HSE gives YSc₄In₃N₈ (Pm) (-2% biaxial strain in the (001) plane) a theoretical band gap of 2.20 eV. r²SCAN gives AlNbO4 (Pnc2) (-2.25% biaxial strain in the (100) plane) a volume of 9.8 Å³/atom. Experiment gives Ni (Fm-3m) a volume of 10.94 Å³/atom (293 K, diffraction). MACE-MPA-0 (machine-learned potential) predicts that hexagonal close-packed nickel has a volume of 10.9 Å³/atom. GGA-PBEsol gives Sn₂GeSiO₈ (Pm) (+3% biaxial strain in the (001) plane, other dimensions held) a hole mass (harmonic mean over directions) of 1.616 m_e, an energy relative to the unstrained cell of 26.59 meV/atom and a mean in-plane stress, positive in tension of 13.37 GPa. In the lab, PdSi (Pnma) shows a volume of 14.65 Å³/atom (diffraction). PET-OMat-S (machine-learned potential) gives palladium monosilicide (Pm-3m) a volume of 14.3 Å³/atom. GGA-PBE predicts that Ti₄Si₃Ge (P2/m) has a density of states within about 0.2 eV of the Fermi level of 0.535 states/eV per atom. In experiments on NaTaO3 (orthorhombic, Pnma), the band gap is 4.1 eV (direct). GLLB-SC gives sodium tantalate (R3c) a theoretical band gap of 5.15 eV. r²SCAN predicts that InBTeF4 (F-43m) has a density of states within about 0.2 eV of the Fermi level of 0.063 states/eV per atom. r²SCAN predicts that MgZnMn₃O₈ (P6₃mc) has a net magnetic moment of 0.69 μB/atom. PET-OMat-S (machine-learned potential) gives Ta₂Nb₄CN₂ (C2) (+1% uniaxial strain along [001]) a volume of 13.9 Å³/atom. HSE06@PBE gives CdHg₅Te₆ (C2) (+1% biaxial strain in the (001) plane) a theoretical smallest direct gap of 1.180 eV. GGA-PBEsol predicts that ZnHg₃SeTe₃ (P4/mmm) has a density of states within about 0.2 eV of the Fermi level of 0.487 states/eV per atom. GGA-PBEsol predicts that TiNbO₄ (P-4m2) (at 3 GPa) has a change in volume of -1.707 %. When HgF2 (Fm-3m) at ambient pressure is measured, the volume is 14.17 Å³/atom (diffraction). DFT-LDA gives HgF2 (Fm-3m) (at 10 GPa) a volume of 12.7 Å³/atom. MACE-MPA-0 (machine-learned potential) gives CdHgO₂ (P4/mmm) (+0.8% biaxial strain in the (001) plane) an energy relative to the unstrained cell of 0.479 meV/atom and a mean in-plane stress, positive in tension of 0.650 GPa. r²SCAN gives Sr3ZrHf2O9 (P4/mmm) (-2.25% biaxial strain in the (110) plane) (remark: doubtful) an energy relative to the unstrained cell of 16.45 meV/atom. Experimentally, CdS (F-43m) has a highest zone-centre phonon of 246 cm⁻¹ (film, 4.1 nm, 100 K, in situ resonant Raman). GGA-PBEsol gives cadmium sulfide (P6₃/mmc) (remark: without LO-TO splitting) a highest zone-center phonon frequency of 264 cm-1. When TiO2 (rutile, P42/mnm) is measured, the formation enthalpy is -218 kcal/mol (298 K). GGA-PBE gives titanium dioxide (P3₂21) a formation energy of -3.03 eV/atom. GGA-PBE predicts that Hg₂TeS (R-3m) (remark: doubtful: it includes the strain energy of another functional's geometry) has a formation energy of 0.04 eV/atom. Experiment gives unstrained PbTiO3 (tetragonal, P4mm) a highest zone-centre phonon of 794 cm⁻¹ (single crystal, A1(LO3) mode, Raman). GGA-PBEsol gives macedonite (lead titanate) (+2.4% biaxial strain in the (100) plane) (remark: without LO-TO splitting) a highest zone-center phonon frequency of 685 cm-1. HSE06@PBE predicts that MgCdTe₂ (P3m1) (+1.5% shear strain between [1-100] and [0001]) has a theoretical smallest direct gap of 1.939 eV. revPBE predicts that CdMnO₂ (R-3m) (+2.25% biaxial strain in the (0001) plane) (remark: not the ground state) has a largest spin moment on one atom of 4.388 μB. DFT-LDA gives ScZnInO₄ (R3m) a theoretical smallest direct gap of 1.815 eV. DFT-LDA gives HfZr₂N₃ (I4/mmm) a density of states within about 0.2 eV of the Fermi level of 0.309 states/eV per atom.